{"compound": "KSc6Te6Se3", "space_group": "P-31m", "method": "r2SCAN+rVV10", "G [GPa]": 16, "Young modulus [GPa]": 40}
{"compound": "InGaN2", "space_group": "R3m", "method": "hybrid DFT (HSE06)", "total magnetic moment per atom [Bohr magnetons per atom]": 0.00}
{"compound": "HfSn2O6", "space_group": "P42/mnm", "method": "DD-r2SCANH with spin-orbit coupling", "computed Eg [eV]": 5.34}
{"compound": "CrTiTaO6", "space_group": "Cmm2", "system": "(100) surface, on: anion", "method": "r2SCAN+U", "E_ads(H) on an anion [eV]": -0.81}
{"compound": "Nd6U12Pt23", "space_group": "P-3", "system": "hydrogen interstitial defect", "method": "DFT (r2SCAN)", "remark": "4f moments left out", "interstitial hydrogen binding energy [eV]": 0.28, "volume occupied by a single inserted H atom [Å³]": -2.9, "change in the cell's net magnetic moment due to a single hydrogen interstitial [Bohr magnetons]": -0.07}
{"compound": "Cs2WO4", "space_group": "Pnma", "method": "DFT (r2SCAN)", "bulk elastic modulus [GPa]": 21}
{"compound": "Zr3Pd2N2", "space_group": "R-3m", "method": "DFT (PBEsol)", "total magnetic moment per atom [Bohr magnetons per atom]": 0.00}
{"compound": "BiSc3(BO3)4", "space_group": "C2/c", "method": "DFT (r2SCAN)", "computed Eg [eV]": 4.47}
{"compound": "BaCu2Si2 (102) surface", "space_group": "I4/mmm", "method": "DFT (r2SCAN)", "electron work function [eV]": 2.94}
{"compound": "Zr2N2Po", "space_group": "P21/m", "method": "DFT (r2SCAN)", "formation energy from the elements [eV per atom]": -1.55}
{"compound": "Mn5FeN2", "space_group": "Cmmm", "method": "DFT (r2SCAN)", "maximum atomic magnetic moment μ_max [Bohr magnetons]": 3.17, "saturation magnetization [T]": 0.00, "abs((N_↑ − N_↓)/(N_↑ + N_↓)) at EF [%]": 0.00, "magnetic energy difference ΔE = E_other − EFM (lowest-energy other order) [meV per magnetic atom]": -69}
{"compound": "La2GaN3", "space_group": "C2/c", "method": "hybrid DFT (HSE06)", "computed Eg [eV]": 2.64}
{"compound": "Mn3FeCo4Sb2 (11-26) surface", "space_group": "R-3m", "method": "DFT (r2SCAN)", "surface formation energy [J/m^2]": 1.80}
{"compound": "Mg5Cd3Hf4O16", "space_group": "Pm", "method": "hybrid DFT (HSE06)", "computed Eg [eV]": 4.04}
{"compound": "In2V3Cl8", "space_group": "R-3m", "method": "hybrid DFT (HSE06)", "computed Eg [eV]": 2.82}
{"compound": "Rb2SnSi3O9", "space_group": "P63/m", "method": "DFT (r2SCAN)", "self-trapped hole (STH) binding energy [eV]": 0.67, "self-trapped hole level depth [eV]": 1.92}
{"compound": "Ta14AuS2", "space_group": "R-3", "method": "DFT (r2SCAN)", "formation energy from the elements [eV per atom]": -0.29}
{"compound": "Ba3In2Sn2Cl2", "space_group": "P63/mmc", "method": "r2SCAN+rVV10", "formation energy from the elements [eV per atom]": -1.46}
{"compound": "Sc3HfN3", "space_group": "Pm-3m", "method": "DFT (r2SCAN)", "remark": "the magnetic order is undecided", "maximum atomic magnetic moment μ_max [Bohr magnetons]": 0.08, "saturation magnetization [T]": 0.06, "abs((N_↑ − N_↓)/(N_↑ + N_↓)) at EF [%]": 5, "magnetic energy difference ΔE = E_other − EFM (lowest-energy other order) [meV per magnetic atom]": 2}
{"compound": "Ga3AlO6", "space_group": "P-1", "observed": "Al0.5Ga1.5O3 (alloy, monoclinic beta, C2/m): band gap = 5.15 eV (film, XPS energy loss onset)", "method": "evGW0 from r2SCAN", "minimum direct band gap (evGW0) [eV]": 5.87}
{"compound": "Nb12N13", "space_group": "P63/m", "method": "DFT (r2SCAN)", "remark": "the magnetic order is undecided", "total magnetic moment per atom [Bohr magnetons per atom]": 0.03}
{"compound": "InGaAs2 (010) surface", "space_group": "Pna21", "method": "r2SCAN+rVV10", "surface formation energy [J/m^2]": 0.68}
{"compound": "Hg2In8SnSe3S13", "space_group": "Cm", "method": "r2SCAN+rVV10", "total magnetic moment per atom [Bohr magnetons per atom]": 0.00}
{"compound": "Cs2Ag2PtTe3", "space_group": "P21/m", "method": "DFT (r2SCAN)", "total magnetic moment per atom [Bohr magnetons per atom]": 0.00}